According to r2SCAN+U, Co1 F3 Na1 in Pnma has a volume of 11.7 Å³ per atom. Experimentally, it has a volume of 11.83 Å³/atom (293 K, diffraction).

According to DFT-r2SCAN, K2 O13 W4 in P6 has a net moment of 0.00 μB per atom.

At the DFT-r2SCAN level, TiNbIn in P63/mmc shows a density of 7.67 g/cm³, an energy above competing phases of -7 meV/atom and a states at Fermi level of 0.48 per eV per atom.

At the DFT-r2SCAN level, Na2LiNbS4 in I-4 shows an electronic permittivity by r2SCAN of 3.82.

At the DFT-r2SCAN level, B2 Hg1 Te4 in I-4 shows a net moment of 0.00 μB per atom.

According to DFT-r2SCAN, Al1 B4 Tc3 W1 in Imm2 has a density of 9.81 g/cm³, an energy above competing phases of 46 meV/atom, a cohesive energy of 6.55 eV/atom and a states at Fermi level of 0.36 per eV per atom.

At the r2SCAN+rVV10 level, Na2 O4 P1 Rb1 in I-42m shows a density of 3.29 g/cm³, an energy above competing phases of 3 meV/atom and a cohesive energy of 4.66 eV/atom.

According to DFT-r2SCAN, Cu3 Li1 N2 Na2 in C2/m (temperature: 300) has a ratio of the best direction's lattice thermal conductivity to the worst's at 300 K by the Boltzmann equation in r2SCAN of 1.45, a mean lattice thermal conductivity with one isotope of each element at 300 K by the Boltzmann equation in r2SCAN of 2.33 W/(m K), a share of the lattice thermal conductivity that is tunnelling between modes at 300 K by the Boltzmann equation in r2SCAN of 10 % and a share of the heat-carrying phonons' scattering that is by four-phonon collisions at 300 K by the Boltzmann equation in r2SCAN of 20 %.

At the r2SCAN+rVV10 level, Pb1 S2 Sn1 in Pmc2₁ shows a net moment of 0.00 μB per atom.

At the r2SCAN+rVV10 level, Ga1 Na1 S1 Te1 in Cc shows a volume of 26.3 Å³ per atom.

According to DFT-HSE06, In2 S3 in P-3m1 has a calculated band gap of 1.48 eV. In the lab, In2 S3 (β, I41/amd) shows a band gap of 2.0 eV.

According to r2SCAN+D4, AgHCO₃ in P-1 has a net moment of 0.00 μB per atom.